## C₁₄H₁₂Ag₂F₆N₄S₄ (space group P1̄, #2)
DD-PBE0 results
computed energy gap: 3.8 eV

## C₁₄H₂₄N₂NiO₁₅P₄ (space group C2/c, #15), ε_biax = -1% in the (001) plane
HSE06 results
highest spin magnetic moment among all atomic sites: 1.742 μB

## PdAu₂F₅ (space group C2/m, #12)
rev-vdW-DF2 results
mean atomic volume: 16 Å3/atom

## ZnGaAlSe₂TeS (space group P1, #1)
HSE06 results
computed lowest direct band-gap energy E_dir: 2.434 eV

## AlNbO4 (space group P21212)
PBEsol results
incompressibility: 212 GPa

## Hf₅Zn₃ (space group P4/mmm, #123)
PBEsol results
mean atomic volume: 19 Å3/atom

## C₁₀H₆Cl₂N₂S₂ (space group P1̄, #2), under 3 GPa
rVV10 results
lowest optical-branch frequency at the BZ center (negative for an imaginary mode): 72.39 cm⁻¹

## TiAu₂ (space group I4/mmm, #139), ε_biax = +1.5% in the (110) plane
AM05 results
avg. Fermi velocity v_F: 1.918 10⁵ m/s

## Al₄BAs₅ (space group I4̄m2, #119), in the Al₄BP₅ lattice
r²SCAN results
m_e*: 0.34 m₀

## sulphur (space group P3₂21, #154)
B3LYP results
computed energy gap: 3.7 eV
observed: S (Fddd): band gap = 2.65 eV (direct)

## SrZn5Bi4 (space group P-3m1)
r²SCAN results
computed energy gap: 0.0 eV

## Mg₃Zn₃S₂Se₄ (space group P3m1, #156), under 4 GPa
RS-DDH results
computed energy gap: 3.3 eV

## ordered PbSn₀.₅Si₀.₅Sb₂ (space group I4̄, #82)
PBEsol results
heat of formation: 0.1 eV per atom

## Ta₄Ni (space group Fmmm, #69)
PBEsol results
mean atomic volume: 16 Å3/atom

## tetraphosphorus nonasulfide (space group P2₁/c, #14), uniaxially strained by -1% along [100]
r2SCAN+D3(BJ) results
lattice parameter along the a axis: 8.446 Å
length of lattice vector b: 12.69 Å
c-axis length: 13.09 Å
mass per unit volume: 2.126 g/cc
average nearest-neighbor distance ⟨d_NN⟩: 2.014 Å
shortest S–X distance (X in the first shell): 1.911 Å
observed: P4S9 (P21/c): b = 12.637, c = 13.166 Å (X-ray diffraction, on the paper's own axes); unstrained P4S9 (phase not stated): density = 2.08 g/cm³

## NbZnCd₂In₃ (space group C2/m, #12)
MACE-MPA-0 (machine-learned potential) results
incompressibility: 72 GPa

## Cu₈SF₆ (space group R3̄, #148)
r²SCAN results
heat of formation: -1.0 eV per atom

## Co2GaGe (space group Fm-3m), on the lattice of Co2AlGe
PBEsol results
computed energy gap: 0.0 eV

## NaNdO₂ (space group R3̄m, #166), under 9 GPa
r²SCAN results
remark: doubtful: the cells may be in different spin or electronic states, so their differences needn't come from the stated change
highest spin magnetic moment among all atomic sites: 2.670 μB

## C₅H₅Br₅ (space group P2₁/c, #14), under 4 GPa
r2SCAN+D3(BJ) results
remark: without LO-TO splitting
highest phonon wavenumber at q = 0 (without LO–TO splitting): 3168 cm⁻¹

## Sn₄H₈N₂S₂ (space group C2/c, #15)
r2SCAN+rVV10+SOC results
heat of formation: 0.2 eV per atom

## ordered ZnSe₀.₅Te₀.₅ (space group R3m, #160), R3m ordering, 50% unlike pairs
r²SCAN results
energy measured from that of the R3m ordering with an unlike-pair fraction of 25%: 1.925 meV atom⁻¹

## MgAg₂HfSe₄ (space group I4̄, #82)
PET-OMat-S (machine-learned potential) results
mean atomic volume: 28 Å3/atom

## Nb₂WRe₅ (space group Imm2, #44)
PBEsol results
mean atomic volume: 15 Å3/atom